When CaMn2O8 in P-3m1 is calculated with DFT (r2SCAN), the calculated smallest direct gap is 2.003 eV.
When TiTa2CN2 in P3m1 is calculated with DFT (r2SCAN), the density is 11.60 g/cm³, the mean distance to the nearest neighbour is 2.196 Å, the lattice constant a is 2.965 Å, the lattice constant c is 8.457 Å and the mean distance from the Ta site to its 6 nearest neighbours is 2.220 Å.
We ran DFT-PBEsol on scandium(III) selenide in R-3 (remark: without LO-TO splitting) and found that its highest zone-center phonon frequency is 312 cm-1.
We ran vdW-DF-C09 on MnFe2Ni3 in P4/mmm and found that its net magnetic moment is 1.82 μB/atom.
When zinc-blende magnesium telluride (under biaxial strain of +0.8% in the (001) plane) is calculated with MACE-MPA-0+D3(BJ) (machine-learned potential), the volume is 32.9 Å³/atom. In the lab, unstrained MgTe (P63mc) shows a volume of 33.00 Å³/atom (diffraction).
We ran SevenNet-0+D3(BJ) (machine-learned potential) on BaSiSe3 in C2/m and found that its shear modulus (Hill average) is 7.67 GPa, its Young's modulus (Hill average) is 20.52 GPa, its Poisson's ratio (Hill average) is 0.337, its longitudinal speed of sound in a polycrystal is 2.585 km/s, its transverse speed of sound in a polycrystal is 1.281 km/s and its elastic Debye temperature is 140.0 K.
We ran hybrid DFT (HSE06) on MgAg2SnTe4 in I-4 (+2.4% [100] uniaxial strain) and found that its calculated band gap is 1.10 eV.
When KYRuH6 in F-43m is calculated with DFT-PBEsol, the shear modulus (Hill average) is 31.78 GPa, the Young's modulus (Hill average) is 81.57 GPa, the elastic constant C11 is 119.6 GPa, the elastic constant C12 is 34.27 GPa and the elastic constant C44 is 26.06 GPa.
We ran DFT-PBEsol on ZnSc3Ru2 in P4/mmm and found that its bulk modulus is 118 GPa.
We ran DFT-PBEsol on Rb2AuH5 in I4mm (+3.6% biaxial strain in the (001) plane, other dimensions held) (remark: without LO-TO splitting) and found that its highest zone-center phonon frequency is 2026 cm-1.
When MgCN2 in Pnma is calculated with hybrid DFT (HSE06) (remark: doubtful: it includes the strain energy of another functional's geometry), the energy relative to the P63/mmc structure is 32.14 meV/atom.
We ran MS2 on ordered Mg0.75Zn0.25O in P-43m and found that its calculated band gap is 2.93 eV.
When YTi2Ir2 in Fmmm is calculated with optB88-vdW, the density of states within about 0.4 eV of the Fermi level is 0.890 states/eV per atom.
We ran revTPSS on Sc2Ru3Ir in R-3m and found that its density of states within about 0.4 eV of the Fermi level is 0.962 states/eV per atom.
We ran hybrid DFT (HSE06) on Rb4K4SeS3 in Pm and found that its formation energy is -1.13 eV/atom.
When PdNi2AgIn2 in Cmmm is calculated with MACE-MPA-0 (machine-learned potential), the lowest optical phonon at the zone centre (negative if imaginary) is 17.65 cm⁻¹.
We ran DFT (r2SCAN) on B3N2As in P3m1 and found that its formation energy is -0.18 eV/atom.
When LuScCCl2 in P2/m is calculated with optB88-vdW, the hole mass (harmonic mean over directions) is 0.843 m_e and the energy of mixing from Lu2CCl2 and Sc2CCl2 in the R-3m structure is 8.163 meV/atom.
We ran DFT (r2SCAN) on Hf4InGaC2 in P-6m2 and found that its resistivity from phonons at 300 K (in the basal plane) is 11.23 μΩ cm, its resistivity from phonons at 300 K (along c) is 83.02 μΩ cm, its electron-phonon coupling constant λ is 0.220 and its electrons' mean free path at 300 K is 12.36 nm.
When TiTaGe in P4/nmm is calculated with PET-OMAD-S (machine-learned potential) (remark: without LO-TO splitting), the highest zone-center phonon frequency is 365 cm-1.
When Ag3Sb in Pmmn (+0.75% biaxial strain in the (010) plane) is calculated with DFT (r2SCAN) (remark: without LO-TO splitting), the highest zone-center phonon frequency is 136 cm-1.
When post-perovskite magnesium metasilicate (-1% [010] uniaxial strain) is calculated with PET-OMat-S+D3(BJ) (machine-learned potential), the volume is 8.1 Å³/atom. In the lab, unstrained MgSiO3 (Pbca) shows a volume of 10.43 Å³/atom (diffraction).
We ran DFT-PBEsol on TiInSb in P4/nmm and found that its resistivity times mean free path, ρλ (in the basal plane) is 10.54 10⁻¹⁶ Ω m², its resistivity times mean free path, ρλ (along c) is 12.61 10⁻¹⁶ Ω m², its Poisson's ratio (Hill average) is 0.307, its longitudinal speed of sound in a polycrystal is 4.364 km/s, its transverse speed of sound in a polycrystal is 2.303 km/s and its elastic Debye temperature is 277.3 K.
When HfSnS2Se2 in Imm2 is calculated with DFT (r2SCAN) (remark: without LO-TO splitting), the highest zone-center phonon frequency is 322 cm-1.